DFT results

Fe14Ge10Ni5 in Amm2 was studied in r²SCAN, where its mean atomic volume equals 12.5 Å³ per atom.
Y3GaN2 in P63/mmc was studied in r²SCAN, where its mean atomic volume equals 18.0 Å³ per atom.
CaGe4Hf4 in P21/c was studied in r²SCAN, where its mean atomic volume equals 19.7 Å³ per atom.
Ba2Ga2Se5 in Pbca was studied in r2SCAN+rVV10, where its mean atomic volume equals 28.7 Å³ per atom.
Within r²SCAN, GaNa3O5 in P-1 is found to have a mean atomic volume of 12.8 Å³ per atom.
cubic La2O3 in Ia-3 was studied in r²SCAN, where its mean atomic volume equals 18.4 Å³ per atom. Measurements on it find a volume of 18.62 Å³/atom (diffraction).
Ir4Tl2Y3 in I4/mmm was studied in r²SCAN, where its mean atomic volume equals 20.9 Å³ per atom.
Mg2SnTe4 in I-4 was studied in r2SCAN+rVV10, where its mean atomic volume equals 34.6 Å³ per atom.
Within r²SCAN, C6Ge3Nb4Ta4 in P-6m2 is found to have a mean atomic volume of 13.2 Å³ per atom.
Within r²SCAN, B16CaMg7 in P6/mmm is found to have a mean atomic volume of 9.9 Å³ per atom.
Cu2ZnHfTe4 in I-4 was studied in r²SCAN, where its mean atomic volume equals 28.6 Å³ per atom.
Within r²SCAN, Li28N32Zr17 in Cm is found to have a mean atomic volume of 10.5 Å³ per atom.
Within r2SCAN+rVV10, Sr2TeBr2 in P-3m1 is found to have a mean atomic volume of 35.0 Å³ per atom.
Within r2SCAN+rVV10, Sr4O3 in Pm-3m is found to have a mean atomic volume of 20.2 Å³ per atom.
La3O10Ti2Y in Pm was studied in r²SCAN, where its mean atomic volume equals 14.9 Å³ per atom.
Rb2S3Y2 in R-3m was studied in rev-vdW-DF2, where its mean atomic volume equals 29.9 Å³ per atom.
Within r²SCAN, BaZr2IrTe6 in C2/m is found to have a mean atomic volume of 34.5 Å³ per atom.
Within r²SCAN, HfGeO4 in I41md is found to have a mean atomic volume of 11.0 Å³ per atom. In experiments on HfGeO4 (I41/a), the volume is 10.34 Å³/atom (diffraction).
HgF2 in P42/mnm was studied in r2SCAN+rVV10, where its mean atomic volume equals 16.3 Å³ per atom. When HgF2 (Fm-3m) is measured, the volume is 14.17 Å³/atom (diffraction).
Hf3NiPt2Sn3 in Imm2 was studied in r²SCAN, where its mean atomic volume equals 20.5 Å³ per atom.
AlBa4Cu4Mn in P2/m was studied in r2SCAN+rVV10, where its mean atomic volume equals 31.1 Å³ per atom.
Within r2SCAN+U, AgO4W in P-1 is found to have a mean atomic volume of 12.8 Å³ per atom.
B4Cr4Ga in Immm was studied in r²SCAN, where its mean atomic volume equals 8.9 Å³ per atom.
Within r²SCAN, Ba3Sc2O5Cl2 in I4/mmm is found to have a mean atomic volume of 18.2 Å³ per atom.
Within r²SCAN, BTa4Te8 in Pbam is found to have a mean atomic volume of 27.7 Å³ per atom. As measured, it has a volume of 25.30 Å³/atom (diffraction).
Au3Cs2Cu3S4 in Cm was studied in r2SCAN+rVV10, where its mean atomic volume equals 22.0 Å³ per atom.
Within r2SCAN+rVV10, SnPBr in I41/a is found to have a mean atomic volume of 29.6 Å³ per atom.
Within r2SCAN+U+rVV10, MoO12P2SiTi in P-1 is found to have a mean atomic volume of 13.4 Å³ per atom.
K7AsS2 in Cmcm was studied in HSE06+D3, where its mean atomic volume equals 30.7 Å³ per atom.
Within HSE06+D3, Br2GeI2Li2 in R-3m is found to have a mean atomic volume of 28.0 Å³ per atom.
Cu4Hf3O8 in R-3m was studied in r²SCAN, where its mean atomic volume equals 13.9 Å³ per atom.
O11V2W2 in Pbam was studied in r²SCAN, where its mean atomic volume equals 14.5 Å³ per atom.